DFT results

crystal & symmetry & system & theory & remark & result & measured \\
\hline
ilmenite-type SnZnO$_{3}$ & R$\bar{3}$ & - & GGA-PBEsol & - & onset of strong absorption (10 per μm) 3.265 eV; reflectance at 589 nm 16.52 %; refractive index at 589 nm 2.365; extinction coefficient at 589 nm 0.094; refractive index at 193 nm 2.283; extinction coefficient at 193 nm 0.645 & - \\
C$_{10}$H$_{6}$In$_{2}$F$_{4}$N$_{4}$ & C2/m & - & rVV10 & without LO-TO splitting & highest zone-center phonon 3257 cm-1 & - \\
CdPbSe$_{2}$ & Amm2 & - & HSE & doubtful: the gap is so narrow that the bands may be crossed or inverted & theoretical smallest direct gap 1.512 eV & - \\
MoIr & R-3m & - & PET-OMAD-S (machine-learned potential) & - & formation energy -0.12 eV/atom & - \\
BaSrO$_{4}$ & C2/m & - & r²SCAN & - & hole mass (harmonic mean over directions) 2.976 m_e; shear modulus (Hill average) 43.43 GPa; Young's modulus (Hill average) 110.5 GPa; Poisson's ratio (Hill average) 0.272; longitudinal speed of sound in a polycrystal 5.147 km/s & - \\
SnCo$_{2}$Sc & Pm$\bar{3}$m & - & r²SCAN & - & magnetic moment 0.38 μB/atom & SnCo2Sc (Fm-3m): saturation moment per atom = 0.255 μB (at 4.2 or 5 K) \\
PdSi2 & C2/m & - & PET-OMat-S (machine-learned potential) & - & shear modulus (Hill average) 42.04 GPa; Young's modulus (Hill average) 113.2 GPa; Poisson's ratio (Hill average) 0.346; longitudinal speed of sound in a polycrystal 5.611 km/s; transverse speed of sound in a polycrystal 2.725 km/s; elastic Debye temperature 362.6 K & - \\
SnSc$_{2}$MgO$_{6}$ & P$\bar{3}$m1 & - & MS2 & - & hole mass (harmonic mean over directions) 1.749 m_e & - \\
La$_{4}$CaSrO$_{8}$ & Amm2 & - & r²SCAN & - & density 5.668 g/cm³; mean distance to the nearest neighbour 2.400 Å; lattice constant a 11.42 Å; lattice constant b 3.522 Å; lattice constant c 11.82 Å; mean distance from the La site to its 6 nearest neighbours 2.446 Å & - \\
Ba2Ag4Sn3Pb & P-4m2 & - & GGA-PBEsol & - & volume 26.3 Å³/atom & - \\
PbSr$_{3}$S$_{4}$ & P4/mmm & same cell size and shape as Sr$_{3}$CaS$_{4}$ & mBEEF & - & theoretical smallest direct gap 1.802 eV & - \\
In$_{3}$As$_{2}$Sb & Immm & - & HISS & - & volume 24.3 Å³/atom & - \\
MoTi$_{2}$ & C2/m & - & BLYP & - & density of states within about 0.2 eV of the Fermi level 1.185 states/eV per atom & - \\
MoSiGe & P3$_{2}$12 & +0.75% biaxial strain parallel to (11$\bar{2}$0) & HSE & - & theoretical smallest direct gap 0.957 eV & - \\
Pb2AgCuS2F2 & P-4m2 & - & rSCAN & - & electron effective mass 0.77 m_e & - \\
C12H14N4O2 & P21/c & at 4.5 GPa & HSE06+D3 & - & lattice constant a 7.920 Å; lattice constant b 7.813 Å; lattice constant c 8.832 Å; density 1.734 g/cm³; mean distance to the nearest neighbour 1.147 Å; shortest distance from C to its first shell of neighbours 1.075 Å & C12H14N4O2 (P21/c): a = 8.165, b = 8.7 Å (288 K, X-ray diffraction, on the paper's own axes) \\
C2F6Br5SeTa & Cmc21 & - & rVV10 & doubtful & hole mass (harmonic mean over directions) 2.392 m_e & - \\
C$_{8}$H$_{12}$S$_{4}$ & P$\bar{1}$ & under 1.5 GPa pressure & r²SCAN+D3(BJ) & - & hole mass (harmonic mean over directions) 2.122 m_e & - \\
HfNbC2 & P4/mmm & - & r²SCAN+rVV10 & - & density of states within about 0.2 eV of the Fermi level 0.280 states/eV per atom; mean Fermi velocity 7.593 10⁵ m/s & - \\
ZnInCsSe$_{2}$ & Cmme & - & r²SCAN+D4 & - & volume 33.3 Å³/atom & - \\
CoCd2 & Fddd & - & r²SCAN & - & theoretical band gap 0.00 eV & - \\
Ga2Te5 & I4/m & +1.12% shear strain between [001] and [100] & PET-OMat-S (machine-learned potential) & - & energy relative to the unstrained cell 0.215 meV/atom; shear stress 0.180 GPa & - \\
ZrW$_{3}$S$_{6}$Te$_{2}$ & Imm2 & - & r²SCAN+D3(BJ) & - & volume 20.9 Å³/atom & - \\
WBO$_{4}$ & I$\bar{4}$ & - & BLYP & - & formation energy -2.14 eV/atom & - \\